Simulation summary

Task: estimate the vdW-DF2 result for IrAlF6 [R-3, #148].
Answer: computed smallest direct gap 2.301 eV

Task: estimate the r2SCAN+rVV10 result for a sheet of Ge2BiSb3Te8 [Pm] (2 layers) (remark: doubtful: the gap is so narrow that the bands may be crossed or inverted).
Answer: computed smallest direct gap 0.107 eV

Q: What does HSE give for a film, in (110) orientation, of Al2SbBi (ca. 9 Å thick)?
A: The computed smallest direct gap is 1.587 eV.

Experiment gives LaTaN2O (alloy, Imma) a band gap of 2.0 eV (optical measurement).
Task: estimate the HSE result for LaTaN2O [P2_1/m, #11].
Answer: computed smallest direct gap 3.810 eV